According to DFT-PBE, In2PSb (R3m, No. 160) (biaxially strained by -2% in the (0001) plane) has an atomic volume of 30.4 Å³ per atom.
At the DFT-PBEsol level, MoSn2 (P6222, No. 180) shows an atomic volume of 19.1 Å³ per atom.
At the SevenNet-0 (machine-learned potential) level, Hg2AsCl (R3m, No. 160) shows an atomic volume of 31.7 Å³ per atom.
At the PET-OMat-S (machine-learned potential) level, CsKBr2 (P-3m1, No. 164) (biaxially strained by +0.75% in the (0001) plane) shows an atomic volume of 44.3 Å³ per atom.
At the DFT-PBE level, SnGe4Si (Imm2) (-2% biaxial strain in the (001) plane) shows an atomic volume of 24.9 Å³ per atom.
At the PBE+D3(BJ) level, Tl2Ga2Se3Te (P3m1, No. 156) (uniaxially strained by -2.4% along [11-20]) shows an atomic volume of 28.3 Å³ per atom.
At the WC level, SnGe (P3m1) shows an atomic volume of 29.3 Å³ per atom.
At the PET-OMat-S (machine-learned potential) level, rocksalt LiBr shows an atomic volume of 20.9 Å³ per atom. In experiments on LiBr (Fm-3m), the volume is 20.81 Å³/atom (diffraction).
At the DFT-PBE level, In2PAs (P-4m2, No. 115) (biaxially strained by -3% in the (001) plane) shows an atomic volume of 27.1 Å³ per atom.
At the MACE-MPA-0 (machine-learned potential) level, LaPbAlTiO6 (P4/nmm, No. 129) shows an atomic volume of 11.9 Å³ per atom.
At the DFT-PBE level, BiSbSe3 (Cc, No. 9) (biaxially strained by +2% in the (100) plane) shows an atomic volume of 31.2 Å³ per atom.
According to PET-OMAD-S (machine-learned potential), Si6C5Ge (Cm, No. 8) has an atomic volume of 11.7 Å³ per atom.
According to DFT-PBE, Cd2Hg3Se2Te3 (Imm2, No. 44) (biaxially strained by +3% in the (001) plane) has an atomic volume of 34.9 Å³ per atom.
According to SevenNet-l3i5+D3(BJ) (machine-learned potential), InAlP2 (Pmn21, No. 31) has an atomic volume of 22.8 Å³ per atom.
According to MACE-MPA-0 (machine-learned potential), Hf3MoNb2N6 (P-3m1, No. 164) has an atomic volume of 11.3 Å³ per atom.
At the DFT-PBE level, VCo2NiSi2 (Pmn21, No. 31) shows an atomic volume of 11.8 Å³ per atom.
According to SevenNet-0 (machine-learned potential), Ge2STe (Cm, No. 8) (biaxially strained by +2% in the (001) plane) has an atomic volume of 26.7 Å³ per atom.
At the DFT-r2SCAN level, CuO (P42/mmc, No. 131) (uniaxially strained by -2% along [110]) shows an atomic volume of 10.7 Å³ per atom. Measurements on unstrained CuO (C2/c) find a volume of 10.13 Å³/atom (diffraction).
According to PET-OMAD-S (machine-learned potential), PbGe (P63mc, No. 186) has an atomic volume of 31.7 Å³ per atom.
According to DFT-PBEsol, La2Sn2O7 (Fd-3m) has an atomic volume of 13.9 Å³ per atom.
According to SCAN, rocksalt GeS (Fm-3m, No. 225) has an atomic volume of 19.5 Å³ per atom. In the lab, GeS (Pnma) shows a volume of 20.48 Å³/atom (diffraction).
At the PBE+U level, GdAg3P3 (Cmcm) shows an atomic volume of 21.2 Å³ per atom.
At the DFT-PBE level, NaCl-type NaBr shows an atomic volume of 27.5 Å³ per atom. In experiments on NaBr (Fm-3m), the volume is 26.64 Å³/atom (diffraction).
At the DFT-PBE level, Sc4InN5 (C2/m, No. 12) (biaxially strained by +0.8% in the (001) plane) shows an atomic volume of 12.0 Å³ per atom.
According to DFT-r2SCAN, MoSi2-type TaNi2 (biaxially strained by +2.25% in the (100) plane) has an atomic volume of 13.1 Å³ per atom. In the lab, unstrained TaNi2 (I4/mmm) shows a volume of 13.11 Å³/atom (diffraction).
At the SevenNet-l3i5 (machine-learned potential) level, InGaSbAs (I212121, No. 24) shows an atomic volume of 29.7 Å³ per atom.
At the DFT-PBE level, InGaAlN3 (P3m1, No. 156) (biaxially strained by +1.5% in the (11-20) plane) shows an atomic volume of 10.6 Å³ per atom.
According to Stillinger-Weber (force field), ZnSe (R3m, No. 160) has an atomic volume of 22.8 Å³ per atom. In the lab, ZnSe (F-43m) shows a volume of 22.76 Å³/atom (diffraction).
At the PET-OMat-S (machine-learned potential) level, cubic Li3Bi (Fm-3m, No. 225) (uniaxially strained by -1.5% along [111]) shows an atomic volume of 18.7 Å³ per atom.
At the DFT (LDA) level, Al3As2Sb (Cm, No. 8) (biaxially strained by +2% in the (001) plane) shows an atomic volume of 25.1 Å³ per atom.
According to MACE-MPA-0 (machine-learned potential), InBNP (P3m1, No. 156) has an atomic volume of 14.2 Å³ per atom.
According to DFT-PBEsol, CuInSn2 (P-6m2, No. 187) has an atomic volume of 23.1 Å³ per atom.